We ran DFT-LDA on neutral H in an interstitial position (H_i) in Au-Cu-Sn compound Au3Cu3Sn2 (Amm2, no. 38) (supercell of 32 atoms) and found that its maximum host-atom displacement is 0.539 Å.
When cubic perovskite Br3CdCs (Pm-3m, no. 221) is calculated with r2SCAN meta-GGA (remark: doubtful), the reciprocal of the direction-averaged inverse hole effective mass is 1.296 m0.
When the Fe-Co-Ni-Pt compound FeCoNiPt (Imm2, no. 44) is calculated with PET-OMat-S (machine-learned potential), the VRH shear modulus G is 69.17 GPa, the Hill Young's modulus EH is 183.1 GPa, the largest normal-mode wavenumber at the simulation cell's Brillouin-zone center is 249.6 cm⁻¹ and the energy of mixing ΔE_mix (reference states: FeCoNi2 and FeCoPt2, both in space group P4mm) is -27.09 meV per atom.
We ran revPBE on the (110) surface of zincblende GaP (F-43m, no. 216) (9.7 Å thick) and found that its electron affinity χ is 4.14 eV. Measurements on the (110) surface of GaP (F-43m) find an electron affinity of 3.74 eV ((110) face, photoemission ionisation energy less the band gap).
We ran GGA-PBEsol on the (001) surface of rocksalt CNb (Fm-3m, no. 225) (6.7 Å thick) and found that its DOS near EF (about ±0.2 eV) is 0.393 states/eV per atom.
When a neutral vacancy on the P sublattice (V_P) in rocksalt PSc (supercell of 32 atoms) is calculated with PW91, the DOS near EF (about ±0.4 eV) is 0.248 states/eV per atom.
We ran DFT-LDA on the (010) surface of indium scandium nitride (InSc2N3) (Immm, no. 71) (6.8 Å thick) and found that its IP is 4.40 eV.
We ran GGA-PBE on Sn substituting for Al (Sn_Al) in barium aluminum tantalum oxide (Ba2AlTaO6) (P4/mmm, no. 123) (1 in every 4 substituted) and found that its calculated width of the largest electronic gap close to EF is 1.432 eV and its calculated electronic gap between occupied and empty levels is 0.000 eV.